Calculated properties

Formula	Symmetry	System	Theory	Remark	Result	lab value
BI3	P63/m	at 2 GPa	N12-SX	-	calculated minimum direct band gap 3.464 eV	-
Pb2SeTe	Pmn21	-	rev-vdW-DF2	-	calculated minimum direct band gap 0.459 eV	PbSe0.5Te0.5 (alloy, Fm-3m): band gap = 0.3 eV (300 K, optical gap)
AlNbO4	P21212	+1% biaxial strain in the (100) plane	HSE06 hybrid DFT	-	calculated minimum direct band gap 4.107 eV	-
LiIn5S4Se4	#111	ε = +2% along [110], all other strain components zero	GW (G₀W₀@HSE06)	-	calculated minimum direct band gap 2.431 eV	-
GeSeTe	#1	-	B1WC	-	calculated minimum direct band gap 0.880 eV	-
K2CdSnI6	#146	(0001)-plane biaxial strain: +1%	HSE06 hybrid DFT	-	calculated minimum direct band gap 2.350 eV; harmonic average of the effective mass of holes over crystal directions 0.740 m_e; E_strained − E_unstrained 0.660 meV/atom; average in-plane stress (σxx + σyy)/2 (tensile > 0) 0.252 GPa	-
Ge2Se5	#12	-	GW (G₀W₀@HSE06)	-	calculated minimum direct band gap 1.762 eV	-
C7H4BrNSe	#4	-	DFT-LDA	-	calculated minimum direct band gap 2.358 eV	-
wurtzite MgSe	#186	ε_[11-20] = -2.25%, uniaxial	HSE06 hybrid DFT	-	calculated minimum direct band gap 3.648 eV; harmonic average of the effective mass of holes over crystal directions 0.684 m_e; E_strained − E_unstrained 2.045 meV/atom; axial stress under uniaxial loading (tensile positive) -1.141 GPa	unstrained MgSe (zincblende, F-43m): band gap = 4.0 eV
COS	R3m	at 3 GPa	DD-r2SCANH	-	calculated minimum direct band gap 7.596 eV	-
InAl5P2Sb4	Cm	-	GW (G₀W₀@PBEsol)	-	calculated minimum direct band gap 0.923 eV	-
SnBr2	#62	-	DFT-LDA	-	calculated minimum direct band gap 2.321 eV	band gap = 3.4 eV
Ag4SiGeS6	#8	2 GPa	DFT-LDA	-	calculated minimum direct band gap 1.198 eV	-
BeHgGe2P4	#82	-	HSE06 hybrid DFT	-	calculated minimum direct band gap 1.894 eV	-
C6H11F6N2P	#14	-	HSE06+D3(BJ)	-	calculated minimum direct band gap 6.215 eV	-
InAl4As4Sb	#119	8 GPa	DSH	-	calculated minimum direct band gap 1.837 eV; median energy of optical transitions 5.270 eV	-
CO2	#205	-	DFT-LDA	doubtful: the pseudopotential, basis or grid may have caused an error	calculated minimum direct band gap 7.742 eV	-
ScO2	#12	(001)-plane biaxial strain: +1.2%	HSE12	-	calculated minimum direct band gap 6.008 eV; harmonic average of the effective mass of holes over crystal directions 1.639 m_e; E_strained − E_unstrained 2.988 meV/atom; average in-plane stress (σxx + σyy)/2 (tensile > 0) 3.752 GPa	-
CsRbSrH4	#63	-	HSE06 hybrid DFT	-	calculated minimum direct band gap 3.875 eV	-
Zn6STe5	#156	-	GW (G₀W₀@PBEsol)	-	calculated minimum direct band gap 1.301 eV	-
Al4PAsBiSb	#6	-	r2SCAN0	-	calculated minimum direct band gap 1.592 eV	-
CsRb2AsO4	#121	-	r2SCAN meta-GGA	-	calculated minimum direct band gap 4.005 eV	-
PdN2F14	I4/m	-	HSE06+D3	-	calculated minimum direct band gap 4.774 eV	-
MgHgCdS3	#156	-	mBJ	-	calculated minimum direct band gap 1.864 eV	-